With r2SCAN meta-GGA, we obtain for kesterite AgCuZnSnSe4 an a of 5.834 Å, a lattice constant c of 11.59 Å, a ρ_calc of 5.651 g/cm3 and a ⟨d_NN⟩ of 2.476 Å.
Calculations on Ra2SrWO6 (space group C2/m) with rev-vdW-DF2 (remark: doubtful: it includes the strain energy of another functional's geometry) yield an E_form of -2.91 eV per atom.
With GGA-PBEsol, we obtain for tetragonal TiVC (space group I41md, no. 109) (remark: without LO-TO splitting) an ω_max(Γ) of 761 cm⁻¹.
Calculations on orthorhombic Hf4Nb4InSn (space group Cmmm, no. 65) with PET-OMat-S (machine-learned potential) yield a cell volume per atom of 20.5 Å³ per atom.
With WC, we obtain for orthorhombic CsAg2Br3 (space group Immm, no. 71) an orientationally averaged effective hole mass (harmonic average) of 0.737 m_0.
With AM05, we obtain for HfSiCSn (space group R3m) an E_form of 0.52 eV per atom.
Calculations on D022 VNi3 (+1.6% [001] uniaxial strain) with MEAM (force field) yield a lowest optical phonon frequency at Γ (imaginary shown as negative) of 73.30 cm⁻¹.
Calculations on TiSi2S6 (space group P-31m) with MS1 yield a cell volume per atom of 17.4 Å³ per atom.
Calculations on wurtzite MnO (space group P63mc, no. 186) with r2SCAN+SOC (remark: not the ground state) yield a total magnetic moment per atom of 2.50 μB per atom.
With GGA-PBEsol, we obtain for tetragonal CoPt3 (space group I4/mmm, no. 139) an elastic tensor component C12 of 230.3 GPa, an elastic tensor component C13 of 211.7 GPa, an elastic tensor component C33 of 364.5 GPa, an elastic tensor component C44 of 129.5 GPa, a maximum site-projected spin moment of 1.925 μ_B and a Hill-averaged Poisson ratio of 0.328. As measured, CoPt3 (Pm-3m) has an ordered moment of 1.64 μB (for Co, polarized neutron diffraction).
With GGA-PBEsol, we obtain for monoclinic ordered GeS0.2Se0.4Te0.4 (space group Cm, no. 8) (remark: without LO-TO splitting) an ω_max(Γ) of 235 cm⁻¹.
With TM, we obtain for rhombohedral Ca2Rh3As (space group R-3m, no. 166) a cell volume per atom of 17.4 Å³ per atom.
With GGA-PBEsol, we obtain for chalcopyrite CdGeAs2 (+3% [110] uniaxial strain) a strain energy E_s of 5.024 meV/atom and a σ (uniaxial, tension positive) of 2.107 GPa.
With r2SCAN meta-GGA, we obtain for rock-salt CsF (-0.8% [001] uniaxial strain) a cell volume per atom of 27.1 Å³ per atom. In the lab, unstrained CsF (Fm-3m) shows a volume of 27.11 Å³/atom (diffraction).
Calculations on tetragonal SrMgAgSn2 (space group I-4m2, no. 119) (+3% [001] uniaxial strain) with r2SCAN+D3(BJ)+SOC yield a DOS within ~0.2 eV of E_F of 0.209 states/eV per atom, a strain energy E_s of 6.309 meV/atom and a σ (uniaxial, tension positive) of 2.539 GPa.
Calculations on monoclinic GaSBr (space group C2/m, no. 12) with r2SCAN+D3(BJ) yield an E_form of -1.00 eV per atom.
With HSE06 hybrid DFT, we obtain for tetragonal KAuSe2 (space group P4/mbm, no. 127) (remark: without LO-TO splitting) an ω_max(Γ) of 234 cm⁻¹. When KAuSe2 (P4/mbm) is measured, the highest zone-centre phonon is 231 cm⁻¹ (far-infrared absorption).
Calculations on rhombohedral ordered In2S0.5Se1.5Te (space group R3m, no. 160) with r2SCAN meta-GGA yield a DOS within ~0.2 eV of E_F of 0.158 states/eV per atom.
Calculations on tetragonal ordered Zr0.5Ti0.5NiGe2 (space group P4mm, no. 99) (at a pressure of 5 GPa) with r2SCAN+rVV10 yield a DOS within ~0.2 eV of E_F of 0.641 states/eV per atom.
With r2SCAN meta-GGA, we obtain for tetragonal TiAuIn2 (space group P4/mmm, no. 123) a cell volume per atom of 19.1 Å³ per atom.
Calculations on tetragonal Na2CdGeSe4 (space group I-42m, no. 121) with r2SCAN meta-GGA yield an E_form of -0.85 eV per atom.
Calculations on monoclinic Pb5C2Ge3 (space group Cm, no. 8) with GGA-PBEsol (remark: without LO-TO splitting) yield an ω_max(Γ) of 470 cm⁻¹.
Calculations on orthorhombic TiNb2Al9 (space group Fmmm, no. 69) with PET-OMat-S (machine-learned potential) yield a cell volume per atom of 16.0 Å³ per atom.
Calculations on orthorhombic CaCu2O4 (space group Pmna, no. 53) with r2SCAN meta-GGA (remark: doubtful) yield a m_e* of 1.34 m_0.
With HSE06+D3(BJ), we obtain for tetragonal Hf2SiAsTe2 (space group P-4m2, no. 115) a calculated bandgap of 0.00 eV.
With GGA-PBEsol, we obtain for rhombohedral AuNiO2 (space group R-3m, no. 166) a cell volume per atom of 11.2 Å³ per atom.
With GGA-PBEsol, we obtain for MgAuSb (space group F-43m) (on the lattice of MgPtSb) a DOS within ~0.2 eV of E_F of 0.161 states/eV per atom, a mean magnitude of the group velocity on the Fermi surface of 6.647 10⁵ m/s, an unscreened plasma energy averaged over polarisation directions of 3.052 eV and an orientationally averaged ρλ figure of merit of 38.61 10⁻¹⁶ Ω m².
With DFT-LDA, we obtain for trigonal Fe5Ge (space group P-3m1, no. 164) an E_form of -0.12 eV per atom.
With HSE06 hybrid DFT, we obtain for rhombohedral In2O3 (space group R3m, no. 160) a calculated lowest direct bandgap of 2.476 eV. In the lab, In2O3 (cubic, Ia-3) shows a band gap of 2.8 eV.
Calculations on CrPd2Ni3P3 (space group Amm2) with HSEsol yield a DOS within ~0.4 eV of E_F of 0.277 states/eV per atom, a spin polarization near the Fermi level of -10.09 %, a maximum site-projected spin moment of 2.836 μ_B and a mixing enthalpy with respect to P-62m PdNiP and P-62m CrNiP of 11.41 meV/atom.
Calculations on trigonal BaLaNi2P2 (space group P-3m1, no. 164) (with the lattice vectors of BaLaNi2As2) with PBEsol+DMFT yield a calculated bandgap of 0.00 eV.
Calculations on LuScAs2O8 (space group I-4m2) (+3% shear strain between [001] and [100]) with HSE06 hybrid DFT yield a calculated lowest direct bandgap of 5.939 eV.